DFT results

## Sr2LaMn2O7 (I4mm, no. 107), moments aligned ferromagnetically
PBEsol results
density of states N(E) averaged over approximately EF ± 0.4 eV: 0.138 states/eV per atom
spin polarisation in the vicinity of the Fermi level: 38.45 %
max. atomic spin moment ms: 3.120 μB
measured: Sr2LaMn2O7 (bilayer Ruddlesden-Popper, tetragonal, type-A AFM, I4/mmm): ordered moment = 2.63 μB (for Mn, 20 K, single crystal neutron diffraction)

## C40 MoSi2, biaxially strained by -0.8% in the (10-10) plane
PBEsol results
E_strained − E_unstrained: 2.894 meV per atom
average of the two in-plane principal stresses (tension taken as positive): -4.259 GPa